Computed values

compound & symmetry & lab value & functional & calculated band gap [eV] \\
\hline
As1 Br3 Zn3 & Pm, No. 6 & - & HSE06 & 2.16 \\
Al1 Ge1 Sb1 Te1 & P3m1, No. 156 & - & HSE06 & 1.24 \\
strontium phosphide SrP & P6̄2m, No. 189 & - & HSE06 & 1.14 \\
intermetallic YbGa₂ & Fd3̄m, No. 227 & - & r²SCAN & 0.00 \\
gallium (Ga) & R3̄m, No. 166 & Ga (Cmce): band gap 0 eV (a metal, no gap) & r2SCAN+rVV10 & 0.00 \\
C2 Cs1 O6 Y1 & R3̄m, No. 166 & - & HSE06 & 5.78 \\
SrMg2TeO6 & C2/m & - & r²SCAN & 3.86 \\
Cl2 I1 Tl1 & R3̄m, No. 166 & - & HSE06 & 2.88 \\
Ba2 F4 Na2 Te1 & Cmmm, No. 65 & - & r2SCAN+rVV10 & 3.21 \\
tantalum dioxyfluoride (TaO₂F) & Cc, No. 9 & TaO2F (Pm-3m): optical gap 4.1 eV (powder, diffuse reflectance) & HSE06 & 4.32 \\
lithium titanium phosphide LiTi₃P₄ & R3̄m, No. 166 & - & r²SCAN & 0.00 \\
intermetallic LiYSn & P6₃mc, No. 186 & - & r²SCAN & 0.00 \\